First-principles data

Mo1 S1 Te1, 2D sheet, +1.5% in-plane biaxial strain
functional: PET-MAD-S 1.6 (machine-learned potential)
remark: without LO-TO splitting
highest Γ-point phonon frequency: 385 cm⁻¹

Pb1 S2 Zn1 (Pmmn)
functional: PET-MAD-S 1.6 (machine-learned potential)
remark: without LO-TO splitting
highest Γ-point phonon frequency: 288 cm⁻¹

Cs2TeI6 (Fm-3m)
functional: DFT-PBEsol
remark: without LO-TO splitting
highest Γ-point phonon frequency: 162 cm⁻¹

Li2 Nb1 S6 Ta1 (R3)
functional: SevenNet-0 (machine-learned potential)
remark: without LO-TO splitting
highest Γ-point phonon frequency: 448 cm⁻¹

NaIn (Fd-3m)
functional: r2SCAN+SOC
remark: without LO-TO splitting
highest Γ-point phonon frequency: 175 cm⁻¹

WC-type niobium nitride (P-6m2)
functional: DFT-PBE
remark: without LO-TO splitting
highest Γ-point phonon frequency: 521 cm⁻¹

O2 Sn1 Zn1 (P3m1)
functional: MACE-MPA-0 (machine-learned potential)
remark: doubtful: it relaxed to a cell whose proportions differ from the given one's by over 8%; without LO-TO splitting
highest Γ-point phonon frequency: 456 cm⁻¹

Mo1 S4 Ti1 (P-6m2)
functional: PBE+D3(BJ)
remark: without LO-TO splitting
highest Γ-point phonon frequency: 446 cm⁻¹

alpha-GeSe (Pnma), +2% biaxial strain in the (100) plane
functional: rVV10
remark: without LO-TO splitting
highest Γ-point phonon frequency: 213 cm⁻¹
experimental value: unstrained GeSe (gamma, hexagonal layered, P63mc): highest zone-centre phonon 269 cm⁻¹ (Raman spectroscopy)

N4 Ti7 Zr1 (Amm2)
functional: PET-MAD-S 1.6 (machine-learned potential)
remark: without LO-TO splitting
highest Γ-point phonon frequency: 634 cm⁻¹

carbon (C), 2D sheet, uniaxial ε = -3% along the shortest lattice translation
functional: DFT-PBE
remark: without LO-TO splitting
highest Γ-point phonon frequency: 1656 cm⁻¹

half-Heusler ScNiSb (F-43m)
functional: DFT-PBEsol
remark: without LO-TO splitting
highest Γ-point phonon frequency: 248 cm⁻¹